Computed values

| Formula | Space group | Case | Functional | Cell volume per atom [Å³ per atom] | measured |
|---|---|---|---|---|---|
| SrGaSnH | P3m1 | uniaxial strain ε = +3% along [0001] | PBE+D3 | 22.7 | unstrained SrGaSnH (P3m1): volume 22.59 Å³/atom (diffraction) |